First-principles data

orthorhombic RbH3Se2O6 (space group P212121) by BLYP -> heat of formation -1.00 eV per atom
tetragonal AgTlTe2 (space group I-4m2) by r²SCAN0 -> calculated E_gap 0.00 eV; vs experimental value: AgTlTe2 (phase not stated): band gap = 0.6 eV
rock salt europium monoxide by DFT-LDA -> isotropic shear modulus 78.1 GPa, polycrystalline elastic modulus E 195 GPa, orientation-averaged Poisson's ratio 0.246, C11 276 GPa, C12 53.5 GPa, C13 53.5 GPa; vs experimental value: C11 = 192 GPa (78 K), C12 = 42.5 GPa (78 K)
orthorhombic HgBa2S5 (space group Pnma) by r²SCAN-L -> volume 27.9 Å³ per atom; vs experimental value: volume = 27.67 Å³/atom (293 K, diffraction)